Cs3AsO4 (Pnma): theory against experiment

Volume
- calculated, r²SCAN: 23.54 Å³/atom
- calculated, r2SCAN+rVV10: 22.85 Å³/atom
- lab: 23.30 Å³/atom (diffraction)